Q: What does r2SCAN meta-GGA give for Rb2PdF5 in P4/mmm ((100) in-plane biaxial strain of +1.2%)?
A: The unit-cell edge length c is 4.271 Å, the density is 3.934 g/cm3, the average nearest-neighbor distance is 2.247 Å, the min. Rb–1NN distance is 3.007 Å, the longest Rb–X distance (X = first-shell neighbor) is 3.060 Å and the lattice strain perpendicular to the (100) planes is -0.558 %.

Task: estimate the r2SCAN meta-GGA result for MnFe7N2 in I4/mmm (remark: not the ground state).
Answer: unit-cell edge length c 7.800 Å and density 7.073 g/cm3

Task: estimate the r2SCAN meta-GGA result for TaPt in P4/nmm ((100) in-plane biaxial strain of -3%).
Answer: unit-cell edge length c 5.791 Å, density 19.05 g/cm3, average nearest-neighbor distance 2.692 Å, min. Ta–1NN distance 2.692 Å, longest Ta–X distance (X = first-shell neighbor) 3.488 Å and lattice strain perpendicular to the (100) planes 4.259 %

Q: What does HSE06 hybrid DFT give for Cs2K2OBr2 in I4/mmm (remark: doubtful: two programs disagree under PBEsol)?
A: The unit-cell edge length c is 18.14 Å.

Q: What does DFT (PBEsol) give for AgCuVSO3 in P1 (remark: doubtful)?
A: The unit-cell edge length c is 5.589 Å.

Task: estimate the r2SCAN meta-GGA result for NaInPbO4 in I-4 (remark: doubtful: two programs disagree under PBEsol).
Answer: unit-cell edge length c 8.963 Å

In the lab, unstrained Cu2ZnSnS4 (kesterite, I-42m) shows a = 5.427, c = 10.848 Å (powder, X-ray diffraction) and a density of 4.54 g/cm³ (powder, measured density, not X-ray, direct density measurement).
Task: estimate the r2SCAN meta-GGA result for stannite copper zinc tin sulfide (+2.25% uniaxial deformation along [100]).
Answer: unit-cell edge length c 10.77 Å, density 4.581 g/cm3, average nearest-neighbor distance 2.324 Å, min. S–1NN distance 2.299 Å, longest S–X distance (X = first-shell neighbor) 2.444 Å and avg. transverse strain εT -0.864 %

In the lab, unstrained Ti2Ag (MoSi2 type (C11b), I4/mmm) shows c = 11.85 Å.
Task: estimate the r2SCAN meta-GGA result for Ti2Ag in I4/mmm (+2% uniaxial deformation along [100]).
Answer: unit-cell edge length c 11.63 Å, density 6.553 g/cm3, average nearest-neighbor distance 2.829 Å, min. Ti–1NN distance 2.794 Å, longest Ti–X distance (X = first-shell neighbor) 3.001 Å and avg. transverse strain εT -0.639 %

Experiment gives unstrained MgMoN2 (P63/mmc) c = 10.472 Å (powder XRD).
Q: What does r2SCAN meta-GGA give for MgMoN2 in P63/mmc (-4.5% biaxial strain in the (10-10) plane)?
A: The unit-cell edge length c is 10.05 Å, the density is 6.835 g/cm3, the average nearest-neighbor distance is 2.063 Å, the min. Mo–1NN distance is 2.065 Å, the longest Mo–X distance (X = first-shell neighbor) is 2.134 Å and the lattice strain perpendicular to the (10-10) planes is 2.316 %.

Task: estimate the r2SCAN meta-GGA result for Mg2PH in R-3m (remark: doubtful).
Answer: unit-cell edge length c 12.53 Å

Q: What does DFT (PBEsol) give for BiTlF6 in R-3 ((10-10) in-plane biaxial strain of -1.2%)?
A: The unit-cell edge length c is 15.19 Å, the density is 5.760 g/cm3, the average nearest-neighbor distance is 2.183 Å, the min. Tl–1NN distance is 2.172 Å, the longest Tl–X distance (X = first-shell neighbor) is 2.174 Å and the lattice strain perpendicular to the (10-10) planes is 0.531 %.

Task: estimate the r2SCAN meta-GGA result for GaAl3N2Sb2 in P3m1 (remark: doubtful).
Answer: unit-cell edge length c 17.12 Å

As measured, unstrained SrRu2O6 (P-31m) has a = 5.201, c = 5.23 Å (293 K, X-ray powder diffraction).
Task: estimate the r2SCAN meta-GGA result for SrRu2O6 in P-31m ((10-10) in-plane biaxial strain of +0.8%).
Answer: unit-cell edge length c 5.148 Å, density 5.195 g/cm3, average nearest-neighbor distance 1.996 Å, min. O–1NN distance 1.927 Å, longest O–X distance (X = first-shell neighbor) 1.934 Å and lattice strain perpendicular to the (10-10) planes -0.750 %

Q: What does HSE06 hybrid DFT give for CuGa2AsS2 in I-4m2 (+2% uniaxial deformation along [100])?
A: The unit-cell edge length c is 16.18 Å, the density is 4.626 g/cm3, the average nearest-neighbor distance is 2.354 Å, the min. S–1NN distance is 2.335 Å, the longest S–X distance (X = first-shell neighbor) is 2.357 Å and the avg. transverse strain εT is -0.536 %.

Q: What does r2SCAN+D3(BJ) give for SO2 (sulfur(IV) oxide) in Pmc21 (remark: doubtful: two programs disagree under rVV10)?
A: The unit-cell edge length c is 14.78 Å.

Q: What does r2SCAN meta-GGA give for TaIr in P4/mmm (+0.5% uniaxial strain along [100])?
A: The unit-cell edge length c is 3.837 Å, the density is 19.52 g/cm3, the average nearest-neighbor distance is 2.796 Å, the min. Ta–1NN distance is 2.796 Å, the longest Ta–X distance (X = first-shell neighbor) is 2.886 Å and the avg. transverse strain εT is -0.133 %.

Q: What does r2SCAN meta-GGA give for Ga3Al2N4P in R3m ((10-10) in-plane biaxial strain of +0.5%)?
A: The unit-cell edge length c is 40.95 Å, the density is 4.624 g/cm3, the average nearest-neighbor distance is 1.961 Å, the min. N–1NN distance is 1.898 Å, the longest N–X distance (X = first-shell neighbor) is 1.991 Å and the lattice strain perpendicular to the (10-10) planes is -0.357 %.

Q: What does HSE06 hybrid DFT give for MgCdHg2Se4 in I-42m (+0.8% uniaxial deformation along [100])?
A: The unit-cell edge length c is 12.13 Å, the density is 6.202 g/cm3, the average nearest-neighbor distance is 2.616 Å, the min. Mg–1NN distance is 2.585 Å, the longest Mg–X distance (X = first-shell neighbor) is 2.585 Å and the avg. transverse strain εT is -0.331 %.

Q: What does r2SCAN meta-GGA give for InMoO4F in C2/m (-1.5% uniaxial strain along [001]) (remark: doubtful: two programs disagree under PBEsol)?
A: The unit-cell edge length c is 8.217 Å.

Task: estimate the r2SCAN meta-GGA result for Mg2Cd3Te5 in I-4m2 (+0.8% uniaxial deformation along [100]).
Answer: unit-cell edge length c 32.27 Å, density 4.893 g/cm3, average nearest-neighbor distance 2.816 Å, min. Cd–1NN distance 2.838 Å, longest Cd–X distance (X = first-shell neighbor) 2.846 Å and avg. transverse strain εT -0.274 %

Q: What does DFT (PBEsol) give for Cs2YbCl4 in I4/mmm?
A: The unit-cell edge length c is 17.00 Å, the density is 4.089 g/cm3 and the average nearest-neighbor distance is 2.862 Å.

Task: estimate the r2SCAN meta-GGA result for InCrO2 in R-3m ((11-20) in-plane biaxial strain of +1.5%).
Answer: unit-cell edge length c 19.79 Å, density 6.378 g/cm3, average nearest-neighbor distance 2.076 Å, min. In–1NN distance 2.289 Å, longest In–X distance (X = first-shell neighbor) 2.289 Å and lattice strain perpendicular to the (11-20) planes -0.793 %

Task: estimate the r2SCAN meta-GGA result for HgBeC4N4S4 in I-4 (remark: doubtful: two programs disagree under PBEsol).
Answer: unit-cell edge length c 4.808 Å

Task: estimate the HSE06 hybrid DFT result for Nb2FePtSn2 in I-42d (+3% biaxial strain in the (100) plane).
Answer: unit-cell edge length c 12.42 Å, density 9.680 g/cm3, average nearest-neighbor distance 2.619 Å, min. Sn–1NN distance 2.623 Å, longest Sn–X distance (X = first-shell neighbor) 3.338 Å and lattice strain perpendicular to the (100) planes -2.285 %

Task: estimate the DFT (PBEsol) result for Ga2Al in C2/m (remark: doubtful).
Answer: unit-cell edge length c 7.320 Å and average nearest-neighbor distance 2.670 Å

Task: estimate the r2SCAN meta-GGA result for Al5PAs4 in R3m (remark: doubtful: two programs disagree under PBEsol).
Answer: unit-cell edge length c 48.82 Å

Q: What does r2SCAN+D3(BJ) give for MgVI4 in R-3m (+2.4% uniaxial strain along [11-20])?
A: The unit-cell edge length c is 40.73 Å, the density is 4.774 g/cm3, the average nearest-neighbor distance is 2.872 Å, the min. Mg–1NN distance is 2.895 Å, the longest Mg–X distance (X = first-shell neighbor) is 2.933 Å and the avg. transverse strain εT is -0.560 %.

As measured, InGaZnO4 (R-3m) has a density of 6.1 g/cm³ (single crystal, epitaxial film, X-ray reflectivity).
Q: What does r2SCAN meta-GGA give for InGaZnO4 in R3m (-1% biaxial strain in the (10-10) plane)?
A: The unit-cell edge length c is 25.55 Å, the density is 6.411 g/cm3, the average nearest-neighbor distance is 1.977 Å, the min. In–1NN distance is 2.178 Å, the longest In–X distance (X = first-shell neighbor) is 2.205 Å and the lattice strain perpendicular to the (10-10) planes is 1.075 %.

Experiment gives unstrained FeS (mackinawite, P4/nmm) c = 5.03 Å (slightly Fe-rich, Fe1.01-1.08S) and a density of 4.3 g/cm³ (natural mineral, minor Ni, calculated from X-ray cell).
Task: estimate the r2SCAN+D3(BJ) result for FeS (ferrous sulfide) in P4/nmm (-1% uniaxial deformation along [100]).
Answer: unit-cell edge length c 4.989 Å, density 4.651 g/cm3, average nearest-neighbor distance 2.139 Å, min. Fe–1NN distance 2.139 Å, longest Fe–X distance (X = first-shell neighbor) 2.147 Å and avg. transverse strain εT 0.425 %

Measurements on unstrained VPt3 (I4/mmm) find a = 3.861, c = 7.824 Å (diffraction).
Q: What does r2SCAN meta-GGA give for TiAl3-type VPt3 ((100) in-plane biaxial strain of +2%)?
A: The unit-cell edge length c is 8.062 Å, the density is 17.62 g/cm3, the average nearest-neighbor distance is 2.728 Å, the min. Pt–1NN distance is 2.728 Å, the longest Pt–X distance (X = first-shell neighbor) is 2.833 Å and the lattice strain perpendicular to the (100) planes is -2.198 %.

Task: estimate the r2SCAN meta-GGA result for BaNiLiGa in R3m (remark: doubtful).
Answer: unit-cell edge length c 16.78 Å

Task: estimate the r2SCAN meta-GGA result for In4GeS3 in I4/mmm (-1% uniaxial deformation along [100]).
Answer: unit-cell edge length c 11.23 Å, density 5.916 g/cm3, average nearest-neighbor distance 2.780 Å, min. Ge–1NN distance 2.775 Å, longest Ge–X distance (X = first-shell neighbor) 2.821 Å and avg. transverse strain εT 0.297 %